crystal & space group & case & theory & volume [Å³/atom] & measured \\
\hline
orthorhombic Sn2SSe & Pmm2, no. 25 & -1.5% uniaxial strain along [010] & r2SCAN+rVV10 & 25 & - \\
orthorhombic In2AlAs2Sb & Imm2, no. 44 & - & DFT-PBE & 30 & - \\
orthorhombic CuBiF4 & Cmmm, no. 65 & at 8 GPa & DFT-PBE & 15 & - \\
trigonal GeSi5C6 & P3m1, no. 156 & - & MACE-MPA-0 (machine-learned potential) & 11 & - \\
cubic CsPbF3 & Pm-3m & -1% biaxial strain in the (001) plane & DFT-r2SCAN & 22 & unstrained CsPbF3 (Pm-3m): volume 22.12 Å³/atom (diffraction) \\
In2Al3As5 & R3m & +2% biaxial strain in the (0001) plane & LAK & 27 & - \\
hexagonal LaAg2 & P6/mmm, no. 191 & - & DFT (LDA) & 22 & - \\
Zr2GeSiO8 & P3 & - & CHGNet 0.3.0+D3(BJ) (machine-learned potential) & 24 & - \\
HfZrGe2O8 & C2/m & - & MACE-MPA-0 (machine-learned potential) & 11 & - \\
rhombohedral Cd5S3Se2 & R3m, no. 160 & +0.75% uniaxial strain along [0001] & PBE+D4 & 27 & - \\
hexagonal NbB2 & - & - & AM05 & 9 & - \\
fluorite-type PtGa2 & - & -0.8% biaxial strain in the (001) plane & SevenNet-0 (machine-learned potential) & 18 & unstrained PtGa2 (Fm-3m): volume 17.21 Å³/atom (diffraction) \\
Al2NP & P3m1 & +1% biaxial strain in the (11-20) plane & PET-OMAD-S (machine-learned potential) & 15 & - \\
triclinic H2ZnSO5 & P-1, no. 2 & - & DFT-r2SCAN & 10 & H2ZnSO5 (C2/c): volume 9.83 Å³/atom (diffraction) \\
ZrWS2 & Pmm2 & -2% uniaxial strain along [010] & rev-vdW-DF2 & 16 & - \\
karrooite (MgTi2O5) & Cmcm, no. 63 & -2% biaxial strain in the (100) plane & GFN1-xTB (tight binding) & 10 & unstrained MgTi2O5 (Cmcm): volume 11.37 Å³/atom (diffraction) \\
orthorhombic Ge7Si & Pmm2, no. 25 & -3% biaxial strain in the (100) plane & Tersoff (force field) & 21 & - \\
cubic FeRu & Pm-3m, no. 221 & +1% biaxial strain in the (001) plane & DFT-PBEsol & 12 & - \\
monoclinic K2TaNbO6 & Pm, no. 6 & -0.75% biaxial strain in the (001) plane & DFT-PBEsol & 13 & - \\
orthorhombic SnGe2SiO8 & Cmmm, no. 65 & - & DFT (LDA) & 10 & - \\
hexagonal MgSnSeTe & P-6m2, no. 187 & at 1 GPa & r2SCAN+rVV10 & 34 & - \\
triclinic Zn4S2SeTe & P1, no. 1 & P1 order with 54% unlike pairs & Stillinger-Weber (force field) & 23 & - \\
Ta2CSi & Pmmn & at 12 GPa & PET-MAD-S 1.6 (machine-learned potential) & 13 & - \\
Na4SnO4 & P-1 & - & MACE-MPA-0 (machine-learned potential) & 16 & volume 15.05 Å³/atom (293 K, diffraction) \\
monoclinic Cu2GaAlO4 & P2/m, no. 10 & at 5 GPa & DFT-PBE & 11 & - \\
tetragonal Ga2PN & P-4m2, no. 115 & at 2 GPa & MACE-MPA-0 (machine-learned potential) & 16 & - \\
hexagonal In2GaAlSe6 & P-6m2, no. 187 & - & DFT-PBE & 25 & - \\
tetragonal Ca3BiPO7 & I4mm, no. 107 & - & DFT-PBE & 15 & - \\
hexagonal WMoP2Br2 & P-6m2, no. 187 & at 2 GPa & rev-vdW-DF2 & 18 & - \\
HfTiO4 & I-4m2 & +0.5% biaxial strain in the (110) plane & CHGNet 0.3.0 (machine-learned potential) & 13 & - \\
tetragonal V5Ge3 & I4/mcm, no. 140 & - & DFT-PBE & 14 & V5Ge3 (P63/mcm): volume 14.23 Å³/atom (diffraction) \\
W3MoO12 & I4mm & -1.6% uniaxial strain along [110] & DFT-PBEsol & 14 & - \\